Computed values

We ran HSE06 on tetragonal SrBaF₄ [No. 123] and found that its calculated energy band gap is 8.5 eV. We ran r²SCAN on tetragonal magnesium cyanamide [No. 122] and found that its calculated energy band gap is 4.6 eV. In experiments on NaNbO3 (Pbcm), the band gap is 3.48 eV. When tetragonal sodium niobate [No. 122] is calculated with r²SCAN, the calculated energy band gap is 3.2 eV. We ran r2SCAN0 on tetragonal potassium hexafluorophosphate [No. 87] and found that its calculated energy band gap is 11.1 eV. When tetragonal tricobalt phosphide [No. 82] is calculated with r²SCAN, the calculated energy band gap is 0.0 eV. When orthorhombic IrBiSe₃ [No. 62] is calculated with r2SCAN+D4, the calculated energy band gap is 0.6 eV. We ran GGA-PBEsol on cubic AlLiRb₂F₆ [No. 225] and found that its calculated energy band gap is 7.5 eV. In experiments on PdSn2 (phase not stated), the band gap is 0 eV (a metal, no gap). When PdSn2 [Cmce] is calculated with r²SCAN, the calculated energy band gap is 0.0 eV. When trigonal PdLi₂C₂ [No. 164] is calculated with HSE06, the calculated energy band gap is 0.4 eV. When triclinic LiNaP₂O₆ [No. 1] is calculated with HSE06, the calculated energy band gap is 7.2 eV. When orthorhombic ScTeI [No. 59] is calculated with HSE06, the calculated energy band gap is 1.4 eV. We ran QSGW on hexagonal LiKTe [No. 194] and found that its calculated energy band gap is 4.8 eV. When rhombohedral Ba₂SeI₂ [No. 166] is calculated with r2SCAN+rVV10, the calculated energy band gap is 3.0 eV. When monoclinic Ti₂Lu₅LiO₁₂ [No. 14] is calculated with r2SCANh, the calculated energy band gap is 4.8 eV. We ran r²SCAN on hexagonal boron monoselenide [No. 194] and found that its calculated energy band gap is 2.3 eV. We ran HSE06 on 2H-barium nickelate and found that its calculated energy band gap is 3.3 eV. We ran r2SCAN+rVV10 on orthorhombic PtLi₂Se₂ [No. 71] and found that its calculated energy band gap is 0.8 eV. We ran r2SCAN+rVV10 on TlTaNiS3 [Cmcm] and found that its calculated energy band gap is 0.0 eV. When orthorhombic Re₃MoP₂ [No. 31] is calculated with r²SCAN, the calculated energy band gap is 0.0 eV. When Ba2GeS4 [Pnma] is calculated with r2SCANh, the calculated energy band gap is 3.4 eV. When orthorhombic B₂CS [No. 33] is calculated with HSE06, the calculated energy band gap is 2.4 eV. In experiments on AgBiSe2 (P-3m1), the band gap is 0.6 eV (at an unstated temperature). When trigonal silver bismuth selenide [No. 156] is calculated with r2SCAN+rVV10, the calculated energy band gap is 0.7 eV. When monoclinic AgBaF₆ [No. 12] is calculated with r²SCAN, the calculated energy band gap is 0.5 eV. Experimentally, SrO (Fm-3m) has a band gap of 5.8 eV. We ran HSE06 on SrO [P63/mmc] and found that its calculated energy band gap is 4.7 eV.